Computed values

Calculations on OsGe (P213) with PBEsol yield a mean atomic volume of 14.5 Å³/atom. Calculations on ZrGe2SiO8 (Cmmm) with WC (remark: doubtful: it includes the strain energy of another functional's geometry) yield a formation energy from the elements of -2.32 eV per atom. Calculations on AlB3N3P (P3m1) with GFN1-xTB (tight binding) yield a N(E) within ~0.2 eV of EF of 0.059 states/eV per atom. Calculations on WMoTe4 (P-6m2) with rSCAN yield an electron effective mass of 0.48 m0. Calculations on Pb2SnTiO6 (Fm-3m) with SevenNet-0 (machine-learned potential) yield a formation energy from the elements of -1.87 eV per atom. Calculations on ordered Hf0.25Zr0.75O2 (P-42m) with SevenNet-l3i5 (machine-learned potential) yield a mean atomic volume of 11.6 Å³/atom. With PET-OMat-S (machine-learned potential), we obtain for SnSi2Ge3 (I-4m2) (+1% biaxial strain in the (001) plane) a lowest zone-center optical phonon frequency (negative if imaginary) of 61.94 cm-1. As measured, NaCrSe2 (R-3m) has a saturation moment per atom of 0.75 μB (single crystal, in a saturating field, 2 K, SQUID magnetometry). Calculations on NaCrSe2 (R-3m) with LDA yield a net magnetic moment μ of 0.75 μB/atom. With optB88-vdW, we obtain for VWS4 (Cm) a calculated energy gap of 0.00 eV. With r²SCAN, we obtain for ZrSiC2 (P63mc) a calculated lowest direct bandgap of 1.176 eV. Calculations on RuO2 (P42/mnm) (-2.4% (001) biaxial strain) with PET-MAD-S 1.6 (machine-learned potential) yield a strain energy of 15.80 meV atom⁻¹ and a mean in-plane normal stress in the tension-positive convention of -10.51 GPa. Calculations on ordered Sn2Ge0.5Si0.5O4 (P3m1) with PBEsol yield a calculated energy gap of 1.33 eV.